At the DFT-HSE06 level, CdSnPAs (I212121) (+2% biaxial strain in the (100) plane) shows a calculated smallest direct gap of 0.555 eV, an energy relative to the unstrained cell of 5.111 meV/atom and a mean in-plane stress, positive in tension of 1.557 GPa. According to PET-OMat-S (machine-learned potential), Y2Au3Si (R-3m) has an elastic constant C44 of 33.83 GPa, a Poisson's ratio (Hill average) of 0.339, a longitudinal speed of sound in a polycrystal of 3.659 km/s, a transverse speed of sound in a polycrystal of 1.805 km/s and an elastic Debye temperature of 221.0 K. At the DFT (LDA) level, NbNiCuAl (P63mc) (with the lattice vectors of ZrNiCuAl) shows a density of states within about 0.2 eV of the Fermi level of 0.577 states/eV per atom. Measurements on MgGeO3 (Pbca) find an optical gap of 5.68 eV (polycrystal, 295 K, diffuse reflectance). At the WC level, ilmenite-type MgGeO3 shows a calculated smallest direct gap of 4.035 eV. According to SevenNet-0+D3(BJ) (machine-learned potential), AsSeCl (P21/m) (remark: doubtful: it relaxed to a cell whose proportions differ from the given one's by over 8%; without LO-TO splitting) has a top optical phonon of 244 cm⁻¹. At the DFT-HSE06 level, Pd3Au3Cu3In2Sn (P-1) shows a volume of 16 Å³ per atom. According to DFT-HSE06, TaTi2Ru (P4/mmm) (with the lattice vectors of ZrTi2Ru) has a density of states within about 0.2 eV of the Fermi level of 0.689 states/eV per atom and a mean Fermi velocity of 4.014 10⁵ m/s. According to TASK, K3H2Br (P-3m1) has a mean electron mass of 0.59 electron masses.